Calculated properties

Task: estimate the HSE06 result for the indium tungsten oxide In6WO12 (R-3).
Answer: calculated lowest direct bandgap 3.729 eV

Q: What does HSE06 give for Ag2CuIn intermetallic (Imm2)?
A: The calculated band gap is 0.0 eV.

Task: estimate the r2SCAN+SOC result for Na2PSe4Tl (I-42m) (at 4 GPa).
Answer: mean atomic volume 25 Å³/atom

Q: What does TPSSh give for the strontium hafnium oxide SrHfO3 (R-3)?
A: The calculated lowest direct bandgap is 5.743 eV.
Measurements on SrHfO3 (Pnma) find a band gap of 6.1 eV (film, spectroscopic ellipsometry).

Task: estimate the SevenNet-l3i5 (machine-learned potential) result for the calcium tin arsenide Ca2Sn3As (Cm).
Answer: formation energy from the elements -0.5 eV per atom

Q: What does OFR2 give for La2LuZr3Ga4 intermetallic (C222) (remark: doubtful: it includes the strain energy of another functional's geometry)?
A: The enthalpy of mixing ΔH_mix from the I4/mmm end members LaLu2Ga2 and LaZr2Ga2 is 19.08 meV per atom.

Task: estimate the OFR2 result for the zirconium tantalum aluminum carbide Zr3Ta2AlC2 (P3m1) (remark: doubtful: it includes the strain energy of another functional's geometry).
Answer: formation energy from the elements -0.5 eV per atom

Task: estimate the M06-2X result for AlBP2 (Pmc21).
Answer: calculated band gap 3.3 eV

Task: estimate the BLYP result for TaCuAl intermetallic (P4/nmm).
Answer: calculated band gap 0.0 eV

Task: estimate the rev-vdW-DF2 result for Mo2Si3C5 (R3m) (remark: doubtful: it includes the strain energy of another functional's geometry).
Answer: formation energy from the elements 0.1 eV per atom

Q: What does r2SCAN give for the zirconium titanium germanide ZrTiGe (P-62m)?
A: The formation energy from the elements is -0.8 eV per atom.

Task: estimate the HSE06+D3 result for AgC4N3 (Ima2).
Answer: mean atomic volume 16 Å³/atom

Task: estimate the PBEsol result for Ca3BeN2O (P4/mmm) (on the lattice of Sr3BeN2O).
Answer: wavenumber of the lowest-lying optical phonon at the Brillouin zone centre (negative if imaginary) -52.68 1/cm

Q: What does HSE06 give for the yttrium lanthanum silicide YLaSi2 (Pmc21) (remark: doubtful: the k-mesh, or the interpolation on it, may be too coarse)?
A: The density of states within about 0.2 eV of the Fermi energy is 0.567 states/eV per atom.

Q: What does HSE06 give for CaSc2Ru intermetallic (P4/mmm) (remark: without LO-TO splitting)?
A: The ω_max(Γ) is 302 1/cm.

Task: estimate the PBEsol result for Al5InP4Sb2 (P3m1).
Answer: mean atomic volume 24 Å³/atom

Q: What does r2SCAN give for Br6GeLi2Sn (R3)?
A: The bulk modulus K is 11 GPa.

Q: What does r2SCAN give for 3C-SiC (F-43m) (+3% biaxial strain in the (111) plane)?
A: The calculated band gap is 1.5 eV.
Experiment gives unstrained SiC (3C, F-43m) a band gap of 2.36 eV (298 K).

Task: estimate the r2SCAN result for the strontium gallium oxide SrGa4O7 (C2/c) (remark: without LO-TO splitting).
Answer: ω_max(Γ) 829 1/cm

Task: estimate the HSE06+D3(BJ) result for Re2S3Te (Pm) (remark: without LO-TO splitting).
Answer: ω_max(Γ) 431 1/cm

Task: estimate the DD-r2SCANH result for RbBaSrO6I (R3).
Answer: calculated lowest direct bandgap 5.787 eV

Q: What does SevenNet-0+D3(BJ) (machine-learned potential) give for CsF6KLuNa (I-4)?
A: The ω_max(Γ) of the simulation cell is 486.6 1/cm.

Q: What does r2SCAN give for the copper zinc iodide Cu2ZnI4 (I-42m) (-1% uniaxial strain along [100])?
A: The static dielectric constant ε_0 is 7.

Task: estimate the HSE06 result for LiO (P-6m2) (at 12 GPa).
Answer: calculated lowest direct bandgap 4.505 eV
In the lab, LiO (P63/mmc) at ambient pressure shows an optical gap of 3.0 eV (powder, 295 K, UV/Vis diffuse reflectance).